Simulation summary

Compound & Symmetry & System & expt. & Theory & Calculated smallest valence-to-conduction band gap at the same k-point [eV] \\
\hline
hafnium(IV) oxide & - & (001) film, approx. thickness 8 Å, Ge instead of the outermost Hf & - & GLLB-SC & 5.270 \\
orthorhombic magnesium germanium nitride(100) surface & Pna2_1, orthorhombic & 5.5 Å slab & MgGeN2 (Pna21): band gap 4.28 eV (film, optical transmittance) & WC & 1.679 \\
ordered Hf0.5Zr0.5S2 & P2/m, monoclinic & sheet, 2-layer & - & HSE06@PBE & 2.004 \\
indium oxide bromide & Pmmn, orthorhombic & sheet, layer count 1 & - & rev-vdW-DF2 & 2.280 \\
germanium monophosphide & C2/m, monoclinic & sheet, 2-layer & bulk GeP (C2/m): band gap 0.9 eV & HSE06@PBE & 1.466 \\
sodium lanthanum oxide(11-20) surface & R-3m, rhombohedral & 7.2 Å slab & - & HSE06@PBE & 3.857 \\
Al6C3SeS2 & P31m, trigonal & - & - & PBEsol & 1.852 \\
In2GaSb2As(010) surface & Cm, monoclinic & 6.7 Å slab & - & PBE & 0.742 \\
LiMgH3(11-20) surface & R3c, rhombohedral & 7.4 Å slab & - & PBE & 3.221 \\
B4 zinc monoxide(10-10) surface & - & 8.5 Å slab & bulk ZnO (hexagonal, P63mc): band gap 3.35 eV & PBE0@PBE & 3.353 \\
RbCuTe & P4/nmm, tetragonal & - & - & PBEsol & 0.525 \\
rhombohedral Al4C3 & R-3m & (10-11) surface, 14.4 Å film & - & HSE06 & 2.478 \\